Computed values

[DFT-r2SCAN] Sc2C in P-3m1, technetium dissolved at low concentration: heat of solution of Tc on Sc's site = 0.98 eV, heat of solution of Tc on Sc's site at saturation = 1.34 eV, change of volume by one atom of Tc on Sc's site = -10.4 Å³, binding energy of Tc on Sc's site with a vacancy = -0.22 eV
[a fit to the RPA's screening (on r2SCAN's bands)] RbLuSe2 in R-3m: inverse range of the screening = 1.23 Å⁻¹
[DFT-r2SCAN] Ti4GeSi7 in P-1: mean energy of a set of vacancies = 0.76 eV
[DFT-r2SCAN] CaRhH2 in P4/mmm: volume = 11.4 Å³ per atom
[DFT-r2SCAN] Cu24Ti3IrMo4Se32 in Cm: bulk modulus = 37 GPa
[r2SCAN+rVV10] Sn5Se4 in P21/c: shear modulus = 11 GPa, Young's modulus = 29 GPa
[DFT-r2SCAN] La2URu2 in C2/c: shear modulus = 22 GPa, Young's modulus = 59 GPa
[DFT-r2SCAN] AlB2-type CrB2, (11-23) surface: surface energy = 2.55 J/m²
[DFT-r2SCAN] Ca2Cd2P3 in C2/m: volume = 22.3 Å³ per atom
[r2SCAN+rVV10] AgPS3 in C2/m: volume = 21.0 Å³ per atom [experimental value: volume = 21.13 Å³/atom (diffraction)]
[DFT-HSE06] HgF2 in Fm-3m: theoretical band gap = 2.90 eV
[DFT-r2SCAN] Ca3AlO in Pm-3m, (211) surface: work function = 2.81 eV
[r2SCAN+rVV10] ScZr2In in P4/mmm, (001) surface: surface energy = 1.73 J/m²
[HSEsol] Ag4Zn7In4AsTe16 in I-4: net magnetic moment = 0.00 μB per atom
[DFT-HSE06] ScNbN2 in R-3m: theoretical band gap = 0.00 eV
[r2SCANh] Ba16Te7SeO40 in P-1: volume = 15.6 Å³ per atom
[DFT-r2SCAN] Sr2Pt5Cu5 in Cmmm: net magnetic moment = 0.00 μB per atom
[r2SCANh] HgZn7Te8O32 in C2: formation energy = -1.18 eV per atom
[DFT-r2SCAN] CrFe4 in Fmmm, (013) surface: surface energy = 2.44 J/m²
[DFT-r2SCAN] V2TcRu in Fm-3m: volume = 13.5 Å³ per atom
[the study of adsorption in HSE06+D4 (starting from r2SCAN's structures)] SrNb2O4 in Pbcm, (010) surface (remark: at this coverage): adsorption energy of H by HSE06+D4 = 0.29 eV
[B3LYP] PbCd15Se16 in Im-3m: density = 6.64 g/cm³, energy above competing phases = 223 meV/atom
[the study of adsorption in HSE06+D4 (starting from r2SCAN's structures)] CaAu2Al3 in C2/m, (11-3) surface: adsorption energy of O by HSE06+D4 = -2.22 eV
[DFT-HSE06] Al7VW12O48 in P1: theoretical least direct gap = 3.13 eV
[DFT-r2SCAN] LiPdCu in P3m1: bulk modulus = 103 GPa
[DFT-r2SCAN] cubic BaTiO3 in Pm-3m, element: O: energy of a vacancy of O in a face = 4.96 eV
[r2SCAN+rVV10] BeGa32Sn8Sb16Te8 in P1, non-spin-polarized: formation energy = -0.16 eV per atom
[r2SCANh] Ca7HgMo8O32 in I-4: formation energy = -2.58 eV per atom
[r2SCAN+rVV10 for the defects, against the other code's G0W0 band edges] Sr2CdP2 in Cmc21: p-type doping limit above G0W0's valence-band top = 0.38 eV, n-type doping limit below G0W0's conduction-band bottom = -0.27 eV
[DFT-r2SCAN] triple perovskite NaBa3Ir2O9 in P63/mmc: formation energy = -1.97 eV per atom
[DFT-r2SCAN] cubic Laves phase SrIr2, (331) surface: work function = 3.03 eV
[DFT-r2SCAN] Pt15AgB16 in Cm: net magnetic moment = 0.00 μB per atom